## barium strontium calcium sulfide (BaSrCa2S4) (space group Imma, orthorhombic)
r2SCAN with spin–orbit coupling results
SOC-corrected r2SCAN band gap: 2.52 eV

## C22H16O (space group P-1, triclinic)
r2SCAN with spin–orbit coupling results
SOC-corrected r2SCAN band gap: 2.11 eV

## strontium zinc bismuth hydride (SrZnBiH) (space group P3m1, trigonal)
r2SCAN with spin–orbit coupling results
SOC-corrected r2SCAN band gap: 0.29 eV

## LaInTeO6 (space group P-31c, trigonal)
r2SCAN with spin–orbit coupling results
SOC-corrected r2SCAN band gap: 3.68 eV

## rubidium lithium gallium sulfide (Rb2Li3GaS4) (space group Ibam, orthorhombic)
r2SCAN with spin–orbit coupling results
SOC-corrected r2SCAN band gap: 3.73 eV

## LiBaSbS3 (space group Pbam, orthorhombic)
r2SCAN with spin–orbit coupling results
SOC-corrected r2SCAN band gap: 2.22 eV

## CsCl-type NaCl
r2SCAN with spin–orbit coupling results
SOC-corrected r2SCAN band gap: 4.91 eV
lab value: NaCl (NaCl type, Fm-3m): band gap = 8.5 eV

## Li2V2O5F2 (space group Cc, monoclinic)
r2SCAN with spin–orbit coupling results
SOC-corrected r2SCAN band gap: 2.46 eV

## potassium copper telluride (K3CuTe2) (space group R-3c, rhombohedral)
r2SCAN with spin–orbit coupling results
SOC-corrected r2SCAN band gap: 2.29 eV

## C10H18N2O3 (space group P21)
r2SCAN with spin–orbit coupling results
SOC-corrected r2SCAN band gap: 5.23 eV

## Sc2Se2S (space group C2/m, monoclinic)
r2SCAN with spin–orbit coupling results
SOC-corrected r2SCAN band gap: 0.91 eV

## C9H6O2 (space group P-1, triclinic)
r2SCAN with spin–orbit coupling results
SOC-corrected r2SCAN band gap: 2.85 eV

## Re3S4Br (space group P21/c)
r2SCAN with spin–orbit coupling results
SOC-corrected r2SCAN band gap: 1.83 eV
lab value: Re3S4Br (phase not stated): band gap = 1.7 eV (probable indirect transition, photocurrent action spectrum)

## lead tin telluride (PbSnTe2) (space group R-3m, rhombohedral)
r2SCAN with spin–orbit coupling results
SOC-corrected r2SCAN band gap: 0.00 eV

## C4H9FNO3P (space group P212121)
r2SCAN with spin–orbit coupling results
SOC-corrected r2SCAN band gap: 6.28 eV

## C8H7BaNO5 (space group P-1, triclinic)
r2SCAN with spin–orbit coupling results
SOC-corrected r2SCAN band gap: 2.99 eV

## C16H16N2O (space group P-1, triclinic)
r2SCAN with spin–orbit coupling results
SOC-corrected r2SCAN band gap: 2.27 eV

## C19H20INO3 (space group P1)
r2SCAN with spin–orbit coupling results
SOC-corrected r2SCAN band gap: 1.48 eV

## ZrP2Se7 (space group Fddd, orthorhombic)
r2SCAN with spin–orbit coupling results
SOC-corrected r2SCAN band gap: 1.23 eV

## rubidium potassium sodium iodide (Rb2KNaI4) (space group P2/m, monoclinic)
r2SCAN with spin–orbit coupling results
SOC-corrected r2SCAN band gap: 4.10 eV

## Fr2NbOF5 (space group I4mm, tetragonal)
r2SCAN with spin–orbit coupling results
SOC-corrected r2SCAN band gap: 4.94 eV

## ZnGeO3 (space group C2/c, monoclinic)
r2SCAN with spin–orbit coupling results
SOC-corrected r2SCAN band gap: 2.58 eV

## rubidium potassium calcium chloride (Rb2KCaCl5) (space group Immm, orthorhombic)
r2SCAN with spin–orbit coupling results
SOC-corrected r2SCAN band gap: 5.09 eV

## ZnSeO4 (space group Pmn21, orthorhombic)
r2SCAN with spin–orbit coupling results
SOC-corrected r2SCAN band gap: 3.22 eV

## KCd(CO3)F (space group P-6c2)
r2SCAN with spin–orbit coupling results
SOC-corrected r2SCAN band gap: 3.70 eV
lab value: KCd(CO3)F (P-6m2): optical gap = 5.11 eV (powder, diffuse reflectance)

## Cs6AuH2Br3 (space group C2/m, monoclinic)
r2SCAN with spin–orbit coupling results
SOC-corrected r2SCAN band gap: 2.91 eV

## Ba2AlSbO6 (space group Fm-3m, cubic)
r2SCAN with spin–orbit coupling results
SOC-corrected r2SCAN band gap: 2.30 eV

## Na4GeO3 (space group Cc, monoclinic)
r2SCAN with spin–orbit coupling results
SOC-corrected r2SCAN band gap: 2.24 eV

## Rb3LaSc2Se6 (space group C2/m)
r2SCAN with spin–orbit coupling results
SOC-corrected r2SCAN band gap: 1.92 eV

## FrLiZnTe2 (space group I-4m2)
r2SCAN with spin–orbit coupling results
SOC-corrected r2SCAN band gap: 1.64 eV

## copper indium hafnium selenide (CuInHfSe4) (space group Imma, orthorhombic)
r2SCAN with spin–orbit coupling results
SOC-corrected r2SCAN band gap: 0.27 eV

## Rb2SrMgBr6 (space group P21/c)
r2SCAN with spin–orbit coupling results
SOC-corrected r2SCAN band gap: 5.03 eV